Simulation summary

At the hybrid DFT (HSE06) level, As2Sc3 (R-3m) shows a density of states N(E) averaged over approximately E_F ± 0.2 eV of 0.601 states/eV per atom. According to DFT (r2SCAN), Cu2FePd3 (P4/mmm) has a cell length a of 3.042 Å, a lattice constant c of 8.724 Å, a density of 10.33 g/cm³ and an average nearest-neighbor distance ⟨d_NN⟩ of 2.589 Å. According to DFT (r2SCAN), Cs2ZnMgI2Br4 (I4/mmm) (remark: without LO-TO splitting) has a highest phonon wavenumber at q = 0 (without LO–TO splitting) of 239 1/cm. According to B1WC, CdCu2GeSe4 (I-4) (cell parameters taken from Cu2ZnGeSe4) has a calculated lowest direct bandgap of 1.098 eV. When unstrained CdCu2GeSe4 (tetragonal stannite, I-42m) is measured, the band gap is 1.2 eV (single crystal, 300 K, optical absorption). At the DFT (PBEsol) level, Nowotny–Juza LiNZn shows a mean atomic volume of 9.5 Å³/atom. Experiment gives it a volume of 9.67 Å³/atom (diffraction). According to DFT (r2SCAN), MgTe (P42/mnm) (at 2 gigapascals) has a calculated energy band gap of 3.22 eV. When MgTe (phase not stated) at ambient pressure is measured, the band gap is 3.6 eV. At the DFT (r2SCAN) level, Hf6MoPd3W2 (Cmmm) shows a density of states N(E) averaged over approximately E_F ± 0.4 eV of 0.655 states/eV per atom, a maximum phonon frequency at Γ (simulation cell) of 197.0 1/cm and an alloy formation enthalpy from the P4/mmm parent compounds Hf2MoPd and Hf2WPd of 0.458 meV/atom. According to hybrid DFT (HSE06), Ga5IrSc (P4/mmm) has an elastic stiffness coefficient c33 of 186.1 GPa, an elastic stiffness coefficient c44 of 48.80 GPa, a Voigt-Reuss-Hill Poisson ratio ν_VRH of 0.295, a longitudinal wave velocity of the polycrystalline aggregate of 4.645 km s⁻¹, a transverse wave speed c_T in a polycrystalline solid of 2.504 km s⁻¹ and an elastic Debye temperature θ_D of 323.1 K. According to hybrid DFT (HSE06), AlK2Te4Tl (I-42m) has a calculated lowest direct bandgap of 1.573 eV. According to HISS, Ba2Ag3Ga (Pmm2) has a density of states N(E) averaged over approximately E_F ± 0.2 eV of 0.505 states/eV per atom. At the DFT (r2SCAN) level, As2Ga3In3Sb4 (P3m1) (remark: without LO-TO splitting) shows a highest phonon wavenumber at q = 0 (without LO–TO splitting) of 224 1/cm. At the DFT (PBEsol) level, BaBi2O3S3 (Cm) (remark: doubtful: the gap is so narrow that the bands may be inverted) shows a CBM effective mass of 0.20 m_e. According to MACE-MPA-0 (machine-learned potential), TiVW (P4/nmm) has a bulk elastic modulus of 166 GPa. According to PET-OMAD-S (machine-learned potential), La4Sb3As (Pm-3m) has a ΔH_f of -1.12 eV per atom. According to DFT (PBEsol), Ni8Ga (I4/mmm) has a bulk elastic modulus of 221 GPa. According to DFT (r2SCAN), AgCuGaInTe4 (I-4) has a cell length a of 6.292 Å, a lattice constant c of 12.33 Å, a density of 5.896 g/cm³ and an average nearest-neighbor distance ⟨d_NN⟩ of 2.646 Å. According to DFT (PBEsol), O4SbSc (Cmmm) has a CBM effective mass of 0.33 m_e. According to DFT (PBEsol), TiSiC2 (P-4m2) (+0.8% uniaxial strain along [100]) has a mean atomic volume of 11.7 Å³/atom. At the PBEsol+D3(BJ) level, ordered SiSe0.5S1.5 (C2) shows a ΔH_f of -0.67 eV per atom. According to optPBE-vdW, Ba3Ti2S6 (I4/mmm) has a net magnetic moment μ of 0.07 μ_B/atom. According to hybrid DFT (HSE06), C3Mo2Nb3Ti (R3) has a calculated energy band gap of 0.00 eV. According to r2SCAN+rVV10, CaNiZn4 (P-6m2) (on the lattice of CaNiCu4) has a density of states N(E) averaged over approximately E_F ± 0.2 eV of 0.441 states/eV per atom. According to CAM-B3LYP, ordered MgS0.2Se0.8 (I4/mmm) (under biaxial strain of +0.75% in the (001) plane) (remark: doubtful: the k-mesh, or the interpolation on it, may be too coarse) has a calculated lowest direct bandgap of 6.273 eV. At the r2SCAN+D3(BJ) level, Br6Cu2Te (R-3) (-1.2% strain applied along the [1-100] axis) shows a strain energy per atom of 0.423 meV/atom and a stress along the uniaxial loading direction (positive for tension) of -0.407 GPa. At the DFT (r2SCAN) level, NiRu2 (P-3m1) (under biaxial strain of +0.8% in the (0001) plane) shows a phonon-limited in-plane resistivity ρ_ab at 300 K of 15.34 μΩ·cm, a c-axis ρ_e-ph at 300 K of 23.17 μΩ·cm, a λ_e-ph of 0.797 and a mean free path of electrons at 300 K of 3.055 nm. According to PET-OMat-S (machine-learned potential), C3MoSi2 (P3m1) (remark: without LO-TO splitting) has a highest phonon wavenumber at q = 0 (without LO–TO splitting) of 772 1/cm. According to DFT (r2SCAN), CrH5KRb (Pmmm) (remark: not the ground state; doubtful) has a directionally averaged hole effective mass (harmonic mean) of 9.076 m_e. According to optPBE-vdW, Ga2In2SSe2Te (Cm) has a directionally averaged hole effective mass (harmonic mean) of 0.347 m_e, a VRH shear modulus G of 12.67 GPa, a Young's modulus E in the Hill approximation of 31.81 GPa, a maximum phonon frequency at Γ (simulation cell) of 264.6 1/cm and a Voigt-Reuss-Hill Poisson ratio ν_VRH of 0.255. At the rVV10 level, MoSeTe3W (Cm) (remark: doubtful: it relaxed to a cell whose proportions differ from the given one's by over 8%) shows a calculated energy band gap of 0.46 eV. At the DFT (PBEsol) level, GaIn3N7Sc3 (R3m) (+1% equibiaxial strain in (0001), other strain components zero) (remark: doubtful) shows an ε(0) of 64.6. According to DFT (r2SCAN), GeTaTi (Fmmm) has a mean atomic volume of 16.4 Å³/atom. According to AM05, Lu2OY2 (P4/mmm) has a mean atomic volume of 22.4 Å³/atom.